Calculated properties

r²SCAN gives the (100) surface of Li2AgAsS4 in I-42m (5.5 Å film) a calculated minimum direct band gap of 2.369 eV.

r²SCAN predicts that the (100) face of Si4CGe3 in I-42m (film 7.9 angstroms in thickness) (remark: doubtful: the gap is so narrow that the bands may be crossed or inverted) has a calculated minimum direct band gap of 0.149 eV.

evGW0@r²SCAN gives a two-dimensional (2D) nanosheet of HgTeSe2 in C2/m (layer number N = 1) a calculated minimum direct band gap of 3.388 eV.

HISS predicts that the (010) face of Ag2GeS2Te in Imm2 (film 11.9 angstroms in thickness) has a calculated minimum direct band gap of 1.490 eV.

HSE06 gives CsGeTaS5 in P-1 a calculated minimum direct band gap of 1.868 eV.

SG4 gives SrCaCr2O8 in I-4m2 a calculated minimum direct band gap of 2.510 eV.

HSE03 predicts that a two-dimensional (2D) nanosheet of Sb2SSe2 in R3m (2-layer slab) has a calculated minimum direct band gap of 0.659 eV. Measurements on Sb2SSe2 (alloy, Pnma) find a band gap of 1.25 eV (nanostructure, optical absorption).

HSE06 predicts that the (11-20) surface of Al5PSb4 in R3m (6.4 Å film) has a calculated minimum direct band gap of 0.671 eV.